DFT results

Y5Ir2In4 (space group Pbam)
functional: r2SCAN
volume: 24.1 Å³ per atom

ScAuGe (space group P6_3mc)
functional: r2SCAN
volume: 18.6 Å³ per atom
observed: volume = 18.34 Å³/atom (diffraction)

Rb3Pm2TmSe6 (space group C2/m)
functional: r²SCAN+rVV10
volume: 30.9 Å³ per atom

Ta6ReTc (space group I4/mmm)
functional: r2SCAN
volume: 17.0 Å³ per atom

potassium sulfide (space group P6_3/mmc)
functional: r²SCAN+rVV10
volume: 27.6 Å³ per atom
observed: K2S (Fm-3m): volume = 33.65 Å³/atom (diffraction)

Li3In3RhO8 (space group R-3m)
functional: r2SCAN
volume: 11.3 Å³ per atom

FeIn2AlO6 (space group R3)
functional: r²SCAN+U
volume: 10.8 Å³ per atom

Sr2CaCu9 (space group R-3m)
functional: r2SCAN
volume: 16.8 Å³ per atom